[SevenNet-0 (machine-learned potential)] InP (space group P63mc), on the lattice of InAs (remark: without LO-TO splitting): top zone-centre optical mode = 255 cm-1 [observed: unstrained InP (zinc blende, F-43m): highest zone-centre phonon 305 cm⁻¹ (single crystal, 300 K, Raman scattering)]
[r²SCAN] cubic TiC (remark: without LO-TO splitting): top zone-centre optical mode = 510 cm-1
[MACE-MPA-0 (machine-learned potential)] tetragonal C2 Nb1 Ti1 (space group No. 123), at 1.5 GPa (remark: without LO-TO splitting): top zone-centre optical mode = 573 cm-1
[GFN1-xTB (tight binding)] tetragonal Al2 As3 Ga1 (space group No. 119), +2% uniaxial strain along [001] (remark: without LO-TO splitting): top zone-centre optical mode = 353 cm-1
[MACE-MPA-0 (machine-learned potential)] RuPtNiAl3 (space group P4mm) (remark: without LO-TO splitting): top zone-centre optical mode = 354 cm-1
[optB88-vdW] hexagonal B2 Ta1 (space group No. 191), on the lattice of VB2 (remark: without LO-TO splitting): top zone-centre optical mode = 905 cm-1
[PBEsol] orthorhombic Hf1 O3 Sr1 (space group No. 74), -0.5% uniaxial strain along [100] (remark: without LO-TO splitting): top zone-centre optical mode = 823 cm-1
[PET-OMAD-S (machine-learned potential)] tetragonal Au1 Cl6 Cs2 In1 (space group No. 123) (remark: without LO-TO splitting): top zone-centre optical mode = 286 cm-1